Q: What does HSE06 hybrid DFT give for the barium tin sulfide BaSn2S3 (I4/mmm)?
A: The formation enthalpy is -0.95 eV atom⁻¹.

Task: estimate the mBEEF result for SrCaPBr (R3m).
Answer: formation enthalpy -1.80 eV atom⁻¹

Q: What does r2SCAN+SOC give for the cadmium zinc telluride Cd3ZnTe4 (Pm) (remark: doubtful: it includes the strain energy of another functional's geometry)?
A: The formation enthalpy is -0.54 eV atom⁻¹.

Task: estimate the BEEF-vdW result for Rh2AgZn3 intermetallic (Cmmm).
Answer: formation enthalpy -0.33 eV atom⁻¹

Task: estimate the PBEsol+D3(BJ) result for Mg2AsN3 (Cmc21) (remark: doubtful: it includes the strain energy of another functional's geometry).
Answer: formation enthalpy -0.63 eV atom⁻¹

Task: estimate the MS-PBEl result for ZnSn3O4 (Pmm2) (remark: doubtful: it includes the strain energy of another functional's geometry).
Answer: formation enthalpy -1.10 eV atom⁻¹

Q: What does DFT (PBEsol) give for NbW3CN3 (Pmm2)?
A: The formation enthalpy is -0.59 eV atom⁻¹.

Task: estimate the vdW-DF2 result for spinel CdAl2O4 (Fd-3m).
Answer: formation enthalpy -2.76 eV atom⁻¹
Experimentally, it has a formation enthalpy of -1917 kJ/mol (298 K, Kubaschewski's thermochemical tables).